Calculated properties

With PBEsol, we obtain for rhombohedral Ag₂AuInSc₄ (R3̄m, No. 166) a computed E_gap of 0.0 eV.
With PET-OMAD-S (machine-learned potential), we obtain for cubic Ag₄SnSr (F4̄3m, No. 216) a mean atomic volume of 21 Å^3/atom.
Calculations on orthorhombic BaCo₃O₄ (Cmmm, No. 65) with EV93 yield a total magnetic moment per atom of 0.5 μB per atom.
With PBEsol, we obtain for hexagonal AuGaNb (P6̄m2, No. 187) a density ρ of 12.16 g/cm³, an average nearest-neighbour interatomic distance of 2.661 angstrom, a unit-cell edge length a of 4.378 angstrom, a c-axis lattice parameter of 2.959 angstrom and a mean bond length between the Nb site and its 14 nearest neighbours of 2.933 angstrom.
In experiments on Bi2O6Sr (P-31m), the optical gap is 2.0 eV (diffuse reflectance). With HSE06, we obtain for trigonal Bi₂O₆Sr (P3̄1m, No. 162) a computed E_gap of 2.7 eV.
Calculations on TiRh7 (Fm-3m) with PBEsol (remark: doubtful: the k-mesh, or the interpolation on it, may be too coarse) yield an electronic DOS in a window of about ±0.2 eV centered on the Fermi energy of 0.854 states/eV per atom.
Calculations on rhombohedral InLaS₂ (R3̄m, No. 166) with r²SCAN yield a θD from elastic constants of 226.2 K.
Calculations on monoclinic Cs₃GaO₆Tl₂ (C2/m, No. 12) (+1.5% equibiaxial strain in (010)) with HSE06 yield an electron effective mass of 0.30 mₑ.
As measured, Al2O5Si (andalusite, Pnnm) at ambient pressure has a band gap of 9.2 eV (300 K, normal-incidence specular reflectance). With r²SCAN, we obtain for andalusite (Al₂O₅Si) (under 16 GPa pressure) a computed smallest valence-to-conduction band gap at the same k-point of 5.996 eV.
In experiments on BaCu2Se2 (Pnma), a = 9.594, b = 4.214, c = 10.775 Å (diffraction, on the paper's own axes). Calculations on BaCu2Se2 (Pnma) (-1.5% biaxial strain in the (001) plane) with r²SCAN yield a unit-cell edge length a of 9.445 angstrom, a unit cell dimension b of 4.135 angstrom, a c-axis lattice parameter of 10.90 angstrom, a density ρ of 6.592 g/cm³, an average nearest-neighbour interatomic distance of 2.609 angstrom and a shortest Ba–neighbor distance in the first coordination shell of 3.223 angstrom.
With LDA, we obtain for HgSnBi2 (Pm-3m) (remark: doubtful: it includes the strain energy of another functional's geometry) an enthalpy of formation of 0.1 eV per atom.
Calculations on 2H delafossite cuprous aluminate (+4.5% shear deformation between [11̄00] and [0001]) with HSE06 yield an average nearest-neighbour interatomic distance of 1.877 angstrom, a shortest Cu–neighbor distance in the first coordination shell of 1.868 angstrom and a maximum first-shell Cu–neighbour separation r_max of 1.868 angstrom.
Calculations on rhombohedral C₄Nb₂WZr (R3m, No. 160) with HSE06 yield an electronic DOS in a window of about ±0.2 eV centered on the Fermi energy of 0.251 states/eV per atom.
With B3LYP, we obtain for hexagonal ClCoHO (P6₃mc, No. 186) (parallel spin alignment) (remark: doubtful) a computed E_gap of 2.5 eV.
With MS-PBEl, we obtain for Zr2RuPt3Si4 (P-4m2) (at 15 GPa) an electronic DOS in a window of about ±0.2 eV centered on the Fermi energy of 0.330 states/eV per atom.
With rVV10, we obtain for monoclinic BrILa (P2₁/m, No. 11) a mean atomic volume of 37 Å^3/atom.
Calculations on trigonal Mo₂N₄NbTi (P3̄m1, No. 164) with MACE-MPA-0 (machine-learned potential) yield a lowest ω_opt(Γ) (< 0 if imaginary) of 42.71 1/cm.
With r²SCAN, we obtain for trigonal AlGeHSr (P3m1, No. 156) (+2% equibiaxial strain in (101̄0)) a lowest ω_opt(Γ) (< 0 if imaginary) of 113.8 1/cm.
With MACE-MPA-0 (machine-learned potential), we obtain for tetragonal Au₄CdNi (P4/mmm, No. 123) a lowest ω_opt(Γ) (< 0 if imaginary) of 45.07 1/cm.
With HSE06, we obtain for TiSeO (P31) (remark: doubtful) a hole eff. mass (directional harmonic avg.) of 1.435 mₑ.
Calculations on triclinic As₂CuO₆ (P1̄, No. 2) (uniaxial strain ε = -1.6% along [010]) with HSE06+D3 yield a computed E_gap of 3.9 eV.
Calculations on tetragonal Fe₃Mn₂Ni₃Pd₂ (P4/mmm, No. 123) with HISS yield an electronic DOS in a window of about ±0.2 eV centered on the Fermi energy of 0.263 states/eV per atom, a degree of spin polarisation around EF of -23.25 % and a maximum atom-resolved spin moment of 4.168 μ_B.
With LDA, we obtain for a sheet of S₂Se₂TaTi an electronic DOS in a window of about ±0.2 eV centered on the Fermi energy of 0.794 states/eV per atom and a maximum atom-resolved spin moment of 0.000 μ_B.
Calculations on cubic Ba₂FeH₆ (Fm3̄m, No. 225) with PET-OMat-S (machine-learned potential) yield a lowest ω_opt(Γ) (< 0 if imaginary) of 99.16 1/cm.
When PuSb (Fm-3m) is measured, the saturation moment per atom is 0.335 μB (magnetization along the easy [100] axis). Calculations on tetragonal plutonium monoantimonide (PuSb) (P4/mmm, No. 123) with TM yield a total magnetic moment per atom of 2.9 μB per atom.
Calculations on V7Cu (Im-3m) with HSE06 yield a lowest ω_opt(Γ) (< 0 if imaginary) of 102.5 1/cm.
With rMS-RPBEl, we obtain for Pb2AlTaO6 (P4/mmm) a hole eff. mass (directional harmonic avg.) of 0.490 mₑ and a median energy of optical excitations of 6.044 eV.
With PBEsol+DMFT, we obtain for tetragonal InMn₃Pd₄ (I4/mmm, No. 139) (under 8 GPa pressure) (remark: not the ground state) a maximum PM-phase persistent d-shell moment of 3.875 μ_B and a maximum instantaneous local moment of a d shell of 3.970 μ_B.
With r²SCAN, we obtain for AuCuFe2O4 (P-6m2) (-2.4% biaxial strain in the (0001) plane) (remark: doubtful) an E(ε) − E(0) of 11.79 meV atom⁻¹.
Calculations on orthorhombic CoMn₂Ni₄ (Imm2, No. 44) with PBEsol (remark: doubtful) yield a total magnetic moment per atom of 0.4 μB per atom.
With HSE06, we obtain for tetragonal AgCu₃Ga₃ (I4mm, No. 107) an enthalpy of formation of 0.0 eV per atom.
Measurements on Mg2SiO4 (Imma) find a formation enthalpy of -3.1676 eV/atom (wadsleyite, 298 K). With PBEsol, we obtain for wadsleyite (magnesium orthosilicate) an enthalpy of formation of -2.9 eV per atom.